DFT results

At the HSE06@PBE level, the (11-20) surface of PbSnSSe [R3m] (6.4 Å film) shows a calculated band gap of 0.84 eV.
At the r2SCAN+D3(BJ) level, As$_2$O$_3$ [Fdd2, No. 43] shows a volume of 16.8 Å³ per atom. When As2O3 (P21/c) is measured, the volume is 15.41 Å³/atom (diffraction).
According to PBE, the neutral point defect v$_{\mathrm{Hf}}$ in a sheet of HfS$_2$ (36-atom supercell) (remark: doubtful) has a work function of 6.59 eV.
According to PBEsol, the (11-20) surface of Cd3ZnSe4 [P3m1] (4.2 Å film) has an electron affinity of 3.69 eV.
At the LDA level, Cu substituting for Ag in AgAl [R-3m] (1 in 16) shows a density of states within about 0.4 eV of the Fermi level of 0.333 states/eV per atom.
According to PBEsol, a neutral Zr vacancy (site 2 of 2) in Zr2GeSiO8 [I-4] (24-atom cell) has a mean outward shift of the defect site's first shell of neighbours of 0.199 Å and a largest shift of a host atom of 0.577 Å.
According to PBE0@PBE, zinc-blende ZnS has a calculated band gap of 4.07 eV. Experimentally, it has a band gap of 3.6 eV (sphalerite, at Γ).
According to r2SCAN+D3(BJ), a sheet of In2SeS [Pm] (2 layers) has a mean electron effective mass of 0.20 electron masses.